* Hf2Co4MgZn (Amm2): DFT-LDA (remark: doubtful: it includes the strain energy of another functional's geometry) formation energy -0.3 eV per atom
* tetragonal Sr₂Pt₃AuSn₄ (P4̄m2): SevenNet-l3i5 (machine-learned potential) formation energy -0.8 eV per atom
* hexagonal YSn₂ (P6/mmm): SevenNet-0 (machine-learned potential) (remark: doubtful: it relaxed to a cell whose proportions differ from the given one's by over 8%) formation energy -0.4 eV per atom; vs observed: YSn2 (Cmcm): formation enthalpy = -195 kJ/mol (give or take 0.043, at room temperature, by calorimetry)
* monoclinic HgBH₅ (C2/c): GGA-PBEsol formation energy 0.2 eV per atom
* monoclinic InSiGe₂C₃N (Pm): RPA@r2SCAN formation energy 0.1 eV per atom
* HfSnPt3Se10 (P3m1): DFT-LDA (remark: doubtful: it includes the strain energy of another functional's geometry) formation energy -0.5 eV per atom
* rhombohedral Ca₂NbBiO₆ (R3): GGA-PBEsol formation energy -2.6 eV per atom
* trigonal Pb₂SnSSe₂ (P3̄m1): AM05 formation energy -0.6 eV per atom
* orthorhombic PbCdSe₂ (Pmmn): vdW-DF3-opt2 formation energy -0.4 eV per atom
* monoclinic HfSn₄S₈Se₂ (C2/m): r2SCAN+D3(BJ) formation energy -0.8 eV per atom
* VW3S4Se4 (Imm2): r2SCAN+SOC (remark: doubtful: it includes the strain energy of another functional's geometry) formation energy -0.8 eV per atom
* YSc2AlC (P4/mmm): GGA-PBEsol formation energy -0.5 eV per atom
* monoclinic Cd₄Sn₂S₃Se₃ (Cm): GGA-PBEsol formation energy -0.5 eV per atom
* hexagonal Zr₆FeAl₂ (P6̄2m): revTPSS (remark: doubtful: it includes the strain energy of another functional's geometry) formation energy -0.3 eV per atom
* Pt2Cu3 (R-3m): HSE formation energy -0.1 eV per atom
* C10H8Br2F2N2Pd (P-1): rVV10 formation energy -0.3 eV per atom